First-principles data

Ti4PdHg (P4/mmm, #123) / DFT-PBEsol (remark: without LO-TO splitting) / highest optical phonon frequency at Γ 305 cm⁻¹
MgZn3S4 (Pm, #6) / PBEsol+D3(BJ) / calculated energy gap 2.6 eV [measured: Zn0.75Mg0.25S (alloy, P63mc): band gap 3.95 eV (film, 300 K, optical transmission)]